formula & symmetry & case & method & remark & ΔHf [eV/atom] & experimental value \\
\hline
VPt2Te6 & - & sheet & vdW-DF-cx & - & -0.08 & - \\
Sn2Mo2S7Se & P3m1 & - & DFT (LDA) & doubtful: it includes the strain energy of another functional's geometry & -0.51 & - \\
CoVS4 & Cmmm & - & DFT (LDA) & - & -0.69 & - \\
MnCoPt3Ni3 & P-4m2 & - & DFT-r2SCAN & doubtful: it includes the strain energy of another functional's geometry & -0.15 & - \\
YFe2BGe & Cmcm & - & DFT-PBE & - & -0.37 & - \\
Si6C5Ge & P3m1 & - & DFT-r2SCAN & doubtful: it includes the strain energy of another functional's geometry & -0.09 & - \\
TaSi4C4Sn & R3m & - & rev-vdW-DF2 & - & 0.01 & - \\
cubic SrZrO3 & Pm-3m & - & DFT-PBE & - & -3.27 & SrZrO3 (orthorhombic perovskite, Pnma): formation enthalpy = -1768 kJ/mol (powder, 298.15 K, emf third-law analysis combined with binary oxide data) \\
AlPS4 (aluminum thiophosphate) & I222 & - & r²SCAN+D3(BJ) & - & -0.76 & - \\
AlB3N2As2 & R3m & - & DFT (LDA) & doubtful: it includes the strain energy of another functional's geometry & -0.51 & - \\
MnFePt3Ni3 & P-4m2 & - & MACE-MPA-0 (machine-learned potential) & - & -0.25 & - \\
Co2PdGe & Fm-3m & - & DFT-PBE & - & 0.03 & - \\